1. A15 IrTi<sub>3</sub> (Pm-3n), (001) biaxial strain, ε = +3.6%: r2SCAN meta-GGA volume 15.8 Å³/atom; vs expt.: unstrained IrTi3 (Pm-3n): volume 15.64 Å³/atom (diffraction)
2. AlIn<sub>4</sub>N<sub>2</sub>Sb<sub>3</sub> (R3m): SevenNet-l3i5 (machine-learned potential) formation energy 0.15 eV/atom